When the (001) surface of Ruddlesden-Popper Ba2ZrO4 in I4/mmm is calculated with r2SCAN+rVV10, the ionization potential is 3.97 eV.

We ran r²SCAN on CoBe4 in I4/m and found that its shear modulus is 119 GPa and its Young's modulus is 285 GPa.

We ran r2SCAN+rVV10 on orthorhombic diantimony trisulfide and found that its volume is 26.1 Å³ per atom. In experiments on it, the volume is 24.33 Å³/atom (225 K, diffraction).

We ran r2SCAN+rVV10 on the (010) Ta6Nb5 surface in C2/m and found that its surface energy is 2.70 J/m².